Formula	Space group	Theory	Elastic shear modulus [GPa]	E [GPa]	Transverse contraction ratio	D$_{calc}$ [g/cm^3]	K [GPa]	A^U	experiment
Sc6PtZn5	Cmmm	r²SCAN	50.9	129	0.26	6.00	91.2	1.1	-
Zr$_{4}$PdZn$_{3}$	P4/mmm, #123	r²SCAN	39.3	106	0.35	7.54	121	1.4	-
CeIr$_{5}$	P6/mmm, #191	r²SCAN	106	279	0.32	17.6	251	0.28	-
BaPt$_{2}$Al	Pmmn, #59	r²SCAN	25.0	66.7	0.34	9.68	67.2	1.0	-
Y4CoRh3	P4/mmm	r²SCAN	42.9	113	0.32	7.56	104	0.05	-
Ba(OH)I·4H$_{2}$O	P$\bar{1}$, #2	r²SCAN+rVV10	9.1	24.7	0.35	3.07	27.7	1.1	-
tetrapalladium sulfide (Pd$_{4}$S)	P$\bar{4}$2$_{1}$c, #114	r²SCAN	39.2	109	0.38	10.2	157	0.18	density = 10.27 g/cm³ (single crystal, 298 K)
Cu$_{2}$MgSiSe$_{2}$S$_{2}$	C2, #5	r²SCAN	29.1	77.1	0.33	4.13	73.3	0.77	-
BaAu6Si	R-3m	r²SCAN	17.4	49.2	0.41	12.6	89.7	2.5	-
Zr$_{3}$Ni$_{4}$Si$_{4}$	Immm, #71	r²SCAN	117	289	0.23	6.62	181	0.07	-
Sr$_{2}$CoO$_{2}$Br$_{2}$	I4/mmm, #139	r²SCAN+U+rVV10	34.8	85.3	0.22	5.22	38.6	2.2	-
barium magnesium carbonate (BaMg(CO$_{3}$)$_{2}$)	R$\bar{3}$c, #167	r²SCAN	29.1	77.7	0.33	3.83	68.2	3.5	bulk modulus = 66.2 GPa (single crystal, single-crystal X-ray diffraction in a diamond-anvil cell); BaMg(CO3)2 (norsethite): density = 3.837 g/cm³
Ba$_{3}$Mg$_{2}$Al$_{7}$	R$\bar{3}$m, #166	r²SCAN	35.6	84.7	0.19	3.62	45.2	0.05	-
SrGa$_{4}$S$_{7}$	Pmn2$_{1}$, #31	r²SCAN	13.1	33.0	0.26	3.52	22.3	1.4	-
Y$_{5}$SiSe$_{4}$	I4/m, #87	r²SCAN	47.5	119	0.25	5.40	78.7	1.0	-
Pb$_{2}$(PO$_{4}$)I	P2$_{1}$/c, #14	r²SCAN	15.3	38.8	0.27	6.52	25.9	1.8	-
Ni$_{5}$GeSb	P4/mmm, #123	r²SCAN	63.5	170	0.34	8.95	170	0.76	-
YSc$_{4}$Pt$_{5}$	P4/mmm, #123	r²SCAN	48.4	131	0.35	11.3	144	0.11	-
Zr$_{2}$RuRh	P4/mmm, #123	r²SCAN	54.0	148	0.37	9.18	183	0.10	-
Ca$_{4}$SiSb	P4/mmm, #123	r²SCAN	24.5	60.6	0.24	2.69	38.6	0.34	-
TiRuZn$_{4}$	F$\bar{4}$3m, #216	r²SCAN	92.8	233	0.26	8.38	159	0.11	-
CaCuF$_{4}$	I4/mcm, #140	r²SCAN	38.5	101	0.31	3.99	86.9	0.16	-
MgScRhO$_{4}$	Imma, #74	r²SCAN	59.3	159	0.34	4.92	164	0.52	-
Y4MgPd5	P4/mmm	r²SCAN	36.9	98.1	0.33	7.44	96.8	0.07	-
Ba$_{2}$RhPdBi$_{4}$	Amm2, #38	r²SCAN+rVV10	21.9	58.1	0.33	9.12	56.0	0.09	-
Sc4RhCu2Ag	R-3m	r²SCAN	37.1	99.5	0.34	6.10	105	0.16	-
ScAuGa	P$\bar{6}$m2, #187	r²SCAN	53.1	137	0.29	9.42	107	0.23	-
Y$_{8}$BTe$_{4}$Se$_{3}$	R$\bar{3}$m, #166	r²SCAN+rVV10	45.7	114	0.24	5.90	73.5	0.79	-
ZrRu$_{6}$Al$_{5}$	Immm, #71	r²SCAN	104	268	0.29	8.25	214	0.04	-
ZnTe$_{6}$O$_{13}$	R$\bar{3}$, #148	r²SCAN	30.3	75.2	0.24	6.00	48.2	1.2	-
Y$_{3}$Co$_{2}$B$_{2}$N$_{3}$	I4/mmm, #139	r²SCAN	122	303	0.25	6.26	199	0.08	-
beta-strontium disilicide	I4$_{1}$/amd, #141	r²SCAN	42.0	101	0.21	3.50	56.5	0.34	density = 3.51 g/cm³ (α-ThSi2 type, high-pressure high-temperature synthesised form, X-ray diffraction); SrSi2 (SrSi2 type, P4332): bulk modulus = 50.3 GPa